According to PBEsol, the (001) surface of niobium disulfide (NbS2) [I41/amd, tetragonal] (11.9 Å thick film) has a WF of 5.1 eV.

At the PBE+D3 level, Ge substituting for P (site 3 of 3) in In4P3As [Pm] (1 in 12) (remark: doubtful: it includes the strain energy of another functional's geometry) shows a substitution energy of 1.3 eV.

According to r²SCAN+SOC, the (010) surface of ThReB4 [Cmmm, orthorhombic] (4.8 Å thick film) has a computed bandgap energy of 0.0 eV.

At the PBEsol level, the (11-20) surface of RuRh [P-6m2] (4.0 Å film) shows a WF of 4.7 eV.

At the r2SCAN level, a neutral V_{Pb} center (site 1 of 4) in Pb4SnSe4Te [Cm, monoclinic] (30-atom simulation cell, with respect to the elemental phases) (remark: doubtful: it includes the strain energy of another functional's geometry) shows an E_f of 1.5 eV.

At the PBEsol level, the (11-20) surface of SnSi2CGe2 [P3m1, trigonal] (7.6 Å thick film) shows an ionisation energy of 4.6 eV.

At the r2SCAN level, a neutral P_{Ta} center in ordered Ta0.25Nb0.75P [C2, monoclinic] (32-site supercell) shows an average outward displacement of the defect's nearest neighbors of 0.016 Å and a maximum change in position of a host atom of 0.049 Å.

At the revPBE level, Se substituting for P (site 1 of 2) in Cd2Sn2AsP3 [C2] (16.7% Se) shows a computed gap between the highest occupied and lowest unoccupied levels of 0.000 eV.

At the PBE level, an As_{Se} center in 2H-tungsten diselenide [P63/mmc, hexagonal] ((0001)-oriented, in-plane biaxial strain of +4.5%, 1 of 16 sites doped) (remark: doubtful) shows a net spin magnetization integrated over the cell of 0.000 μ_B and a max. atomic spin moment ms of 0.000 μ_B.

According to PET-OMAD-S (machine-learned potential), a neutral V_{Ge} center (next to 2 Ge and 2 Sn) in ordered Sn0.25Si0.25Ge0.5 [Pmm2, orthorhombic] (32-atom simulation cell, with respect to the elemental phases) has an E_f of 1.6 eV.

According to vdW-DF, RuCoNi [P21/m, monoclinic] has a magnetic moment per atom of 0.5 μB/atom.

According to HSE03, the (11-20) surface of ordered Mg0.5Zn0.5O [P3m1, trigonal] (8.2 Å thick film) has a computed bandgap energy of 3.4 eV. Measurements on Mg0.5Zn0.5O (alloy, P63mc) find a band gap of 4.5 eV (film).